First-principles data

CsLa3SnTe3 (Pmmn, No. 59) was studied in r2SCAN+rVV10, where its theoretical band-gap energy equals 0.11 eV.
Within r2SCAN meta-GGA, SrPd3Be2 (P6/mmm, No. 191) is found to have a bulk modulus K of 113 GPa.
Within HSE06 hybrid DFT, LaYS3 (lanthanum yttrium sulfide) (Ibca, No. 73) is found to have a theoretical direct band gap of 3.20 eV, a bandgap calculated with spin–orbit coupling (SOC) of 3.17 eV, a calculated density of 3.86 g/cm^3 and a formation energy ΔE_cp relative to the most competing phases of 41 meV/atom. In experiments on LaYS3 (P21/m), the band gap is 2.0 eV (at an unstated temperature).
ZnAl2P2S (P3m1, No. 156) was studied in r2SCAN meta-GGA, where its ΔE_f equals -0.82 eV atom⁻¹.
Within r2SCAN meta-GGA, Mn8Pt7Si (I4/mmm) is found to have a bulk modulus K of 166 GPa.
GeSeS (P21/c) was studied in DD-r2SCANH with spin-orbit coupling, where its theoretical band-gap energy equals 3.10 eV.
the (010) LiAlMo2N4 surface (Pnnm, No. 58) was studied in r2SCAN meta-GGA, where its work function equals 3.19 eV.
Ti2Ge (Pnma, No. 62) was studied in r2SCAN meta-GGA (remark: the magnetic order is undecided), where its net spin moment equals 0.00 Bohr magnetons per atom.
Within HSE06 hybrid DFT, Na3TaSe4 (I-43m, No. 217) is found to have a theoretical band-gap energy of 2.40 eV.
The (101) surface of CsMgPO4 (Pnma) was studied in r2SCAN meta-GGA, where its surface energy γ equals 0.57 J/m2.
Within r2SCAN meta-GGA, NaY7Ag2Si6As4 (R3m, No. 160) is found to have a volume of 22.1 A^3/atom.
Within DFT (PBEsol), Ca3N2 (tricalcium dinitride) (P-1, No. 2) is found to have a bulk modulus K of 54 GPa.
LaNiO3 (R-3, No. 148) was studied in HSE06 hybrid DFT, where its theoretical direct band gap equals 2.26 eV, its calculated density equals 7.24 g/cm^3 and its formation energy ΔE_cp relative to the most competing phases equals 18 meV/atom. In the lab, LaNiO3 (rhombohedral, R-3c) shows a density of 7.219 g/cm³.
CsSrMnCrN4 (Pbcm, No. 57) was studied in r2SCAN meta-GGA (remark: the magnetic order is undecided), where its maximum magnetic moment on an individual atom equals 1.10 Bohr magnetons, its spontaneous magnetization equals 0.00 T and its magnitude of the spin polarization at the Fermi level equals 0.00 %.
Within r2SCAN meta-GGA, Al2CS (C222, No. 21) is found to have a shear modulus G of 75 GPa and an elastic modulus (E) of 186 GPa.
Within DFT (PBEsol), ThSi (thorium monosilicide) (Fm-3m, No. 225) is found to have a calculated density of 8.13 g/cm^3, a formation energy ΔE_cp relative to the most competing phases of 126 meV/atom and a DOS at the Fermi level of 0.34 per eV per atom. Experimentally, ThSi (orthorhombic, Pnma) has a density of 9.03 g/cm³ (theoretical density).
Within r2SCAN meta-GGA, TiMo2In2C2 (P63/mmc, No. 194) is found to have a ΔE_f of -0.36 eV atom⁻¹.
Within r2SCAN meta-GGA, Sr2NiSbO6 (I4/m, No. 87) is found to have a net spin moment of 0.10 Bohr magnetons per atom.
Within r2SCAN meta-GGA, the (100) Pd3AuN surface (Pm-3m, No. 221) is found to have a surface energy γ of 1.23 J/m2.
Zn3W2TeO12 (P2/c, No. 13) was studied in HSE06 hybrid DFT, where its net spin moment equals 0.00 Bohr magnetons per atom.
Ti10Hg2PbB16 (P3m1, No. 156) was studied in r2SCAN meta-GGA, where its bulk modulus K equals 192 GPa.
Within r2SCAN+rVV10, the (10-1) Rb2HgI2Cl2 surface (P21/m, No. 11) is found to have a surface energy γ of 0.17 J/m2.
Within r2SCAN+rVV10, Zn23TiSe24 (P3m1) is found to have a theoretical band-gap energy of 0.14 eV.
Within r2SCAN+rVV10, Li4ZnGe2TeSe6 (Cc) is found to have a ΔE_f of -0.85 eV atom⁻¹.
cubic Yb4As3 was studied in r2SCAN meta-GGA (remark: the magnetic order is undecided), where its maximum magnetic moment on an individual atom equals 0.24 Bohr magnetons, its spontaneous magnetization equals 0.00 T, its magnitude of the spin polarization at the Fermi level equals 0.00 % and its min(E_non-FM) − E_FM equals 0.0 meV per magnetic atom.
Within r2SCAN meta-GGA, AgNiO2 (silver nickel oxide) (C2/m, No. 12) is found to have a ΔE_f of -0.74 eV atom⁻¹.
AgSbO2(OH)2 (C2/m, No. 12) was studied in rev-vdW-DF2, where its calculated density equals 5.12 g/cm^3 and its formation energy ΔE_cp relative to the most competing phases equals 48 meV/atom.
Within r2SCAN meta-GGA, the (100) surface of irarsite (IrAsS) (P213) is found to have a H2 adsorption energy ΔE_ads in the molecular state from r2SCAN of -0.77 eV.
Within a learned potential, on a structure that the potential relaxed and DFT didn't, Ti8B16H (P3m1) is found to have an equilibrium volume V_0 from ML force field relaxation only (no DFT relaxation) of 8.19 A^3/atom, a MLFF formation energy E_form of the MLFF-optimised structure without DFT re-optimisation of -0.946 eV atom⁻¹ and a machine-learned force field energy above the hull of competing phases (MLFF-optimised geometry, not optimised by DFT) of 63 meV/atom.
Sc2IF5 (P4/mmm, No. 123) was studied in r2SCAN meta-GGA, where its ΔE_f equals -3.75 eV atom⁻¹.
Within r2SCAN meta-GGA, Bi3NbV2O12 (P-4, No. 81) is found to have a ΔE_f of -2.15 eV atom⁻¹.
Cs2InAlO4 (I-4, No. 82) was studied in r2SCAN meta-GGA, where its ΔE_f equals -2.20 eV atom⁻¹.